First-principles data

Ti2Ru3Ga (space group P4/mmm) was studied in DFT (PBEsol), where its bulk modulus B0 equals 233 GPa.
Within HSE06 hybrid DFT, the (101) surface plane of tetragonal ZnIr3Fe2 (space group P4/mmm, no. 123) (thickness t = 7.8 Å) (remark: doubtful) is found to have a WF of 4.46 eV.
Neutral Sc on the Ir site in orthorhombic IrSc3O7 (space group C2221, no. 20) (44-atom simulation cell, with respect to the elemental phases) was studied in r2SCAN meta-GGA (remark: not the ground state), where its formation energy E_f equals -5.87 eV.
Within HSE06 hybrid DFT, Ti substituting for V in rutile VO2 (space group P42/mnm) (1 in 8) (remark: doubtful: the cells may be in different spin or electronic states, so their differences needn't come from the stated change) is found to have an electronic density of states near the Fermi level (within about 0.4 eV) of 0.002 states/eV per atom.
hexagonal Sn3NiPt2La3 (space group P-62m, no. 189) was studied in PET-OMat-S (machine-learned potential), where its lowest optical-branch frequency at the BZ center (negative for an imaginary mode) equals 63.72 cm^-1.
Within BLYP, MgV2Ir3 (space group P4/mmm) is found to have an electronic density of states near the Fermi level (within about 0.2 eV) of 0.978 states/eV per atom.
M-TaYO4 (space group C2/c, no. 15) was studied in optPBE-vdW, where its calculated width of the largest electronic gap close to EF equals 4.182 eV and its calculated energy gap between occupied and unoccupied states equals 4.182 eV. Experiment gives it an optical gap of 5.0 eV (single crystal, absorption edge from Tauc plots of polarized transmittance).
Within r2SCAN meta-GGA, As replacing Ge in tetragonal PdBaGeSi2 (space group I4mm, no. 107) (1 in every 5 substituted) is found to have an energy of substitution of -0.40 eV.
Pd replacing Ag (site 1 of 2) in triclinic Al5Ag4 (space group P-1, no. 2) (1 in every 16 substituted) was studied in r²SCAN+D3(BJ)-ATM (remark: doubtful: it includes the strain energy of another functional's geometry), where its energy of substitution equals -1.57 eV.
Within DFT (PBEsol), hexagonal Ni3HfGe2 (space group P63/mmc, no. 194) is found to have an average volume per atom of 13.2 Å³/atom.
B substituting for Si in BeSiSb2 (space group I-42d) (1 in 8) was studied in DFT (PBEsol), where its energy of substitution equals 1.01 eV.
The (110) surface plane of tetragonal Pt5Ru (space group P4/mmm, no. 123) (thickness t = 7.7 Å) was studied in r2SCAN meta-GGA, where its surface energy equals 2.23 J/m².
Within DFT-LDA, monoclinic HgAg2GeO2Te2 (space group C2, no. 5) (remark: doubtful: it includes the strain energy of another functional's geometry) is found to have an E_form of -0.46 eV/atom.
The (010) surface plane of monoclinic GaCd2AgSe4 (space group Cm, no. 8) (thickness t = 10.4 Å) was studied in TM, where its electron affinity equals 4.32 eV.
Bi replacing Ag in tetragonal AgCo2S4 (space group I41/amd, no. 141) (1 in every 4 substituted) was studied in DFT (PBEsol), where its a-axis lattice constant equals 6.860 Å, its lattice parameter c equals 9.740 Å, its average distance from the dopant site to its 4 nearest neighbors equals 2.575 Å and its change in average atomic volume equals 3.830 %.
monoclinic Zr2Se3Te (space group C2/m, no. 12) was studied in HSE06+D3, where its calculated direct band gap equals 0.552 eV.
A neutral missing Se atom (site 2 of 2) in a sheet of Mo4S5Se2Te (36-atom host supercell) was studied in r2SCAN meta-GGA, where its thickness between the outermost atoms equals 3.754 Å, its average displacement of first-nearest-neighbor atoms away from the defect site equals -0.031 Å and its maximum host-atom displacement equals 0.118 Å.
Within HSE06 hybrid DFT, tetragonal SnV2Ti (space group P42/mmc, no. 131) (remark: doubtful: the cells may differ in a second way, such as a distortion that only some of them made, so their differences needn't come from the stated change) is found to have an electronic density of states near the Fermi level (within about 0.4 eV) of 0.770 states/eV per atom.
Within r²SCAN+SOC, vanadium replacing Ta (next to 6 Nb, 6 Ta and 2 W) in monoclinic W2Nb5Ta5 (space group C2/m, no. 12) (1 in every 15 substituted) is found to have an electronic density of states near the Fermi level (within about 0.4 eV) of 1.118 states/eV per atom.
Within DFT (PBEsol), tetragonal Sc3Se (space group I-4, no. 82) is found to have an E_form of -0.82 eV/atom.
Pb replacing In in orthorhombic InS (space group Pnnm, no. 58) (1 in every 16 substituted) was studied in HSE06 hybrid DFT (remark: doubtful: it includes the strain energy of another functional's geometry), where its energy of substitution equals 1.49 eV.
triclinic ZnPb5S5Te (space group P1, no. 1) was studied in r2SCAN meta-GGA, where its calculated width of the largest electronic gap close to EF equals 1.198 eV and its calculated energy gap between occupied and unoccupied states equals 1.198 eV.
The (110) surface of PdAsO4 (space group I41md) (9.2 Å film) was studied in HSEsol (remark: doubtful: it includes the strain energy of another functional's geometry), where its surface energy equals 0.19 J/m².
Within DFT (PBEsol), a (101) film of TaRu5Si4 (about 9 Å thick (on the ordered crystal's own axes), with Ir for the outermost Ru) is found to have a WF of 4.85 eV.